First-principles data

| compound | symmetry | functional | atomic volume [Å³/atom] | observed |
|---|---|---|---|---|
| monoclinic Y$_6$PdSe$_2$S$_3$ | C2/m | DFT (r2SCAN) | 23 | - |
| CrFeP | P-62m | DFT (r2SCAN) | 12 | CrFeP (Pnma): volume = 11.55 Å³/atom (diffraction) |